orthorhombic NaTaO3 [Pnma] by MACE-MPA-0 (machine-learned potential) => E$_f$ -2.81 eV atom⁻¹ [measured: formation enthalpy = -1378 kJ/mol, or -2.856 eV/atom (orthorhombic perovskite, powder, 298 K, oxide melt solution calorimetry with thermochemical cycle)]
MgZn4O5 [R3m] by PBEsol+D3(BJ) => E$_f$ -1.77 eV atom⁻¹